Simulation summary

crystal & symmetry & system & theory & remark & result & experiment \\
\hline
NbAg₃S₄ & No. 215 & - & AM05+U & - & bulk modulus 28 GPa & - \\
MnHgSSe & No. 160 & - & r2SCAN & - & magnetic moment 0.74 μB/atom & - \\
ordered Sn₀.₇₅Ge₀.₂₅Se & No. 6 & -0.5% biaxial strain in the (001) plane & rev-vdW-DF2 & - & hole mass (harmonic mean over directions) 0.224 m_e; energy relative to the unstrained cell 0.413 meV/atom; mean in-plane stress, positive in tension -0.434 GPa & - \\
ScLiO₂ & No. 156 & on the lattice of LiAlO2 & PBEsol0 & - & calculated smallest direct gap 5.979 eV & - \\
rutile TiO₂ & No. 136 & - & GFN1-xTB (tight binding) & - & electron effective mass 1.15 m_e & TiO2 (anatase, I41/amd): electron mass 1 m_e (smallest effective mass, slightly oxygen-deficient) \\
PbSrSn2O6 & P4/mmm & - & LDA & doubtful & hole mass (harmonic mean over directions) 1.311 m_e & - \\
ordered In₀.₂₅Ga₀.₇₅S & No. 156 & - & LDA & - & hole mass (harmonic mean over directions) 0.325 m_e & - \\
Ti₂CSn MAX phase & - & +0.75% shear strain between [11-20] and [1-100] & r2SCAN & doubtful: the k-mesh, or the interpolation on it, may be too coarse & density of states within about 0.2 eV of the Fermi level 0.442 states/eV per atom & - \\
NiFeMnO₄ & No. 74 & +1.6% uniaxial strain along [100], other dimensions held & MACE-MPA-0 (machine-learned potential) & - & energy relative to the unstrained cell 2.187 meV/atom; uniaxial stress, positive in tension 3.901 GPa & - \\
antifluorite ReK₂Br₆ & No. 225 & -1.2% biaxial strain in the (001) plane & PBE & not the ground state & largest spin moment on one atom 2.348 μB; energy relative to the unstrained cell 0.580 meV/atom; mean in-plane stress, positive in tension -0.214 GPa & - \\
Cu₂AgCo & No. 12 & +3% biaxial strain in the (001) plane, other dimensions held & PBE & - & density of states within about 0.2 eV of the Fermi level 0.895 states/eV per atom; mean Fermi velocity 2.848 10⁵ m/s; spin polarisation near the Fermi level -63.59 %; largest spin moment on one atom 1.674 μB; energy relative to the unstrained cell 18.73 meV/atom; mean in-plane stress, positive in tension 7.606 GPa & - \\
ordered Ga₀.₇₅Al₀.₂₅P & No. 156 & on the lattice of Ga3AlAs4 & PBEsol & - & lowest optical phonon at the zone centre (negative if imaginary) 67.76 cm⁻¹ & - \\
SnMg₂SiN₄ & No. 82 & - & PBE & - & electron effective mass 0.25 m_e & - \\
AlScIn₂N₄ & No. 8 & +2% uniaxial strain along [100] & r2SCAN & - & volume 14.0 Å³/atom & - \\
Mo₃Ta₃N₄ & No. 99 & +4.5% shear strain between [110] and [001] & SevenNet-l3i5 (machine-learned potential) & - & energy relative to the unstrained cell 6.201 meV/atom; shear stress 4.123 GPa & - \\
Bi₂Sr₄PN & No. 38 & - & PBE & doubtful & density of states within about 0.2 eV of the Fermi level 0.301 states/eV per atom & - \\
YLaS₃ & No. 156 & +2.4% uniaxial strain along [0001] & HSE06 & - & calculated band gap 2.92 eV & unstrained YLaS3 (P21/m): band gap 2.0 eV (at an unstated temperature) \\
hexagonal close-packed Tl & - & - & PBE & - & bulk modulus 27 GPa & bulk modulus 35.9 GPa (hcp) \\
TaAlSr₂O₆ & No. 123 & - & vdW-DF-cx & - & calculated band gap 1.10 eV & - \\
ordered K₀.₇₅Rb₀.₂₅F & No. 65 & - & PET-MAD-S 1.6 (machine-learned potential) & without LO-TO splitting & highest zone-center phonon 271 cm-1 & - \\
Zr2Cd & I4/mmm & - & r2SCAN & - & volume 22.1 Å³/atom & - \\
PbWN2Se2 & P4mm & - & PBE+D3(BJ) & - & formation energy 0.20 eV/atom & - \\
NbZrSr₂O₆ & No. 123 & - & PBE & - & lattice constant a 4.116 Å; lattice constant c 8.249 Å; density 5.411 g/cm³; mean distance to the nearest neighbour 2.215 Å; shortest distance from Sr to its first shell of neighbours 2.902 Å; longest distance from Sr to its first shell of neighbours 2.925 Å & - \\
ordered Ga₀.₅Al₀.₅Sb & No. 156 & - & PW91 & - & volume 30.3 Å³/atom & - \\